First-principles data

MgHf4N5 (I4/m)
functional: DFT-r2SCAN
modulus of elasticity in shear: 182 GPa
modulus of elasticity: 442 GPa

Ga2BeGeN4 (I-42m)
functional: DFT-r2SCAN
K0: 200 GPa

chernovite (YAsO4), Mg in an interstitial position (Mg_i)
functional: DFT-r2SCAN
single-Mg insertion potential: 0.22 V
relaxation volume of one Mg interstitial: 15.9 Å^3
M_tot(host cell + one Mg atom) − M_tot(host cell): 0.00 Bohr magnetons

Zr4Ca3BaO12 (P4/mmm)
functional: DFT-r2SCAN
ΔHf: -3.4 eV per atom

Y15FeO32 (Cm)
functional: DFT-r2SCAN
K0: 152 GPa

BiDyTe3 (R3m)
functional: r²SCAN+rVV10
ΔHf: -0.9 eV per atom

Be2BaN2(001) (I4/mcm)
functional: DFT-r2SCAN
ionization energy: 1.2 eV

Ti16Si31P (C2)
functional: DFT-r2SCAN
magnetization M: 0.0 μB per atom

Y8C5 (C2/m), face: (0 1 0)
functional: DFT-r2SCAN
E_surf of the energetically most favourable (010) termination: 1.22 J m-2

La2MgHfO6 (R-3)
functional: an estimate of Ce³⁺'s light (PBEsol ΔSCF and a learned potential's force constants, scaled to measurement)
est. Ce(III) 5d-to-4f transition energy in emission: 3.38 eV

GaZn2Ra3 (C2/c)
functional: DFT-r2SCAN
mean atomic volume: 37 Å3/atom

Sc2SiTe (R-3m)
functional: DFT-r2SCAN
mean atomic volume: 23 Å3/atom